DFT results

HSE06 gives a (110) thin film of CaZnIn₄ (thickness t ≈ 13 Å (ordered-cell indices), Li substitution at the outermost Ca sites) a WF of 4.0 eV.
HSEsol gives Mn₂Rh₃Sb (101̄0) (P3̄m1, trigonal) (11.3 Å thick film) a WF of 4.3 eV.
optB88-vdW predicts that BaLa₂Zn₃ (110) (P4/mmm, tetragonal) (10.7 Å thick film) has a WF of 1.8 eV.
In experiments on Ga (Cmce), the work function is 4.2 eV. r²SCAN predicts that Ga (010) (Cmcm, orthorhombic) (8.0 Å thick film) has a WF of 4.5 eV.
LDA predicts that the (11-20) surface of SrRhAs (P63/mmc) (8.3 Å film) has a WF of 3.7 eV.
PBEsol predicts that a neutral Se monovacancy (VSe) (next to 2 Cu) in a sheet of Cu₂Sb₂Se₅ (supercell of 36 atoms) has a WF of 5.3 eV.
PBEsol gives a (11-20) film of CoPt2Ni2Si4 (about 8 Å thick, with Ir for the outermost Co) a WF of 5.1 eV.
r2SCAN+D3(BJ)-ATM predicts that RuIrCu (001) (P4/nmm, tetragonal) (10.8 Å thick film) has a WF of 5.2 eV.
SCAN+rVV10 predicts that Hf₄TaN₄ (001) (I4/m, tetragonal) (4.5 Å thick film) has a WF of 3.1 eV.
r²SCAN gives MnPdNiGa (100) (I4̄m2, tetragonal) (3.8 Å thick film) a WF of 4.3 eV.
r2SCAN+SOC predicts that the (110) surface of HfTi3C2N2 (P4mm) (8.7 Å film) has a WF of 3.3 eV.
r²SCAN predicts that Yb₃Co (100) (Pnma, orthorhombic) (3.6 Å thick film) has a WF of 2.6 eV.
PBEsol predicts that the (100) surface of Hf2MoSi2 (P4/mbm) (9.9 Å film) has a WF of 4.2 eV.
r²SCAN predicts that a (110) thin film of CaHg (thickness ≈ 10 Å) has a WF of 3.3 eV.
r2SCAN+D3(BJ)-ATM gives a neutral I-on-Tl antisite (ITl) in a sheet of LaTlI (supercell of 24 atoms) (remark: doubtful) a WF of 4.1 eV.
rMS-RPBEl predicts that PdCu₂Sn₄ (101̄1) (R3̄m, rhombohedral) (11.0 Å thick film) has a WF of 4.2 eV.
PBEsol predicts that rhombohedral Po (101̄0) (5.5 Å thick film) has a WF of 3.9 eV.
r²SCAN gives Au₃SnSb₂ (100) (I4/mmm, tetragonal) (6.0 Å thick film) a WF of 4.6 eV.
r²SCAN gives Ti₂Cr₂C₃ (001) (C2/m, monoclinic) (9.6 Å thick film) (remark: doubtful: the cells may be in different spin or electronic states, so their differences needn't come from the stated change) a WF of 3.9 eV.
rev-vdW-DF2 predicts that the (001) surface of Au2CuSn4 (C2/m) (5.9 Å film) has a WF of 4.4 eV.
PBEsol predicts that Ti₂Sn (101̄0) (P6₃/mmc, hexagonal) (4.1 Å thick film) has a WF of 4.5 eV.
PBEsol predicts that FeCoGaSi (110) (F4̄3m, cubic) (7.9 Å thick film) has a WF of 5.0 eV.
r²SCAN predicts that V₃B₂ (101) (P4/mbm, tetragonal) (7.9 Å thick film) has a WF of 3.9 eV.
LDA predicts that the (010) surface of Zr3TiVN5 (Imm2) (8.9 Å film) (remark: not the ground state; doubtful) has a WF of 2.7 eV.
HSE06 predicts that In₄GaTe₅ (100) (Immm, orthorhombic) (8.6 Å thick film) has a WF of 4.5 eV.
r2SCAN+D3(BJ)-ATM gives BaIr₂Sn₂ (100) (P4/nmm, tetragonal) (9.1 Å thick film) a WF of 3.6 eV.
PBEsol predicts that TiV₂C₂ (010) (Immm, orthorhombic) (8.0 Å thick film) has a WF of 4.1 eV.
rev-vdW-DF2 predicts that Pd₈InGa₂ (001) (Immm, orthorhombic) (18.2 Å thick film) has a WF of 5.0 eV.
PBEsol gives Ru₂O₅ (001) (C2/m, monoclinic) (9.7 Å thick film) a WF of 6.4 eV.
r²SCAN gives PtNi₄Cu₄ (100) (I4/mmm, tetragonal) (3.8 Å thick film) a WF of 4.3 eV.
HSE06 gives Co₃PdNi₂ (101) (P4/mmm, tetragonal) (9.8 Å thick film) a WF of 4.2 eV.
r2SCAN+rVV10 gives InGa₂N₂As (010) (Imm2, orthorhombic) (7.3 Å thick film) a WF of 3.8 eV.